DFT results

## TaPd2 [Fmmm]
PET-OMAD-S (machine-learned potential) results
volume: 15 Å³/atom
experiment: TaPd2 (Immm): volume = 15.36 Å³/atom (diffraction)